Computed values

1. orthorhombic lanthanum niobate (Cmc21, #36): DFT-HSE06 theoretical band gap 4.52 eV; vs expt.: LaNbO4 (C2/c): optical gap 4.35 eV (from a fit that allows for excitons, at an unstated temperature, by diffuse reflectance, on a powder)
2. K2AlInO4 (P2/m): evGW0@r²SCAN theoretical smallest direct gap 5.435 eV
3. Cr3Si-type Mo3Al: DFT-r2SCAN bulk modulus 238 GPa
4. tetragonal Ni2AgZn (P4/mmm, #123): DFT-r2SCAN volume 12.6 Å³/atom
5. CsCl-type PdIn, +2% equibiaxial strain in (111), other strain components zero: DFT-r2SCAN density of states within about 0.2 eV of the Fermi level 0.335 states/eV per atom, mean Fermi velocity 10.55 10⁵ m/s, energy relative to the unstrained cell 11.62 meV/atom, mean in-plane stress, positive in tension 5.199 GPa
6. trigonal Sn2TiS3Se3 (P3m1, #156): rVV10 bulk modulus 36 GPa
7. cubic zinc rhodium oxide (Fd-3m, #227): DFT-r2SCAN (remark: without LO-TO splitting) top optical phonon 620 cm-1
8. tetragonal MgZrZn (P4/nmm, #129): PET-MAD-S 1.6 (machine-learned potential) (remark: doubtful: it relaxed to a cell whose proportions differ from the given one's by over 8%) volume 19.7 Å³/atom